Simulation summary

formula, symmetry, case, functional, average volume per atom [Å^3/atom], experimental value
NiFe₃O₆, #65, -4.5% [001] uniaxial strain, DFT-HSE06, 10.1, -
AuPd₄In, #65, -, DFT-r2SCAN, 16.1, -
NbS, P-6m2, -, DFT-r2SCAN, 15.6, volume = 15.55 Å³/atom (diffraction)
WCu₅, #38, -4.5% (100) biaxial strain, PET-OMat-S (machine-learned potential), 12.0, -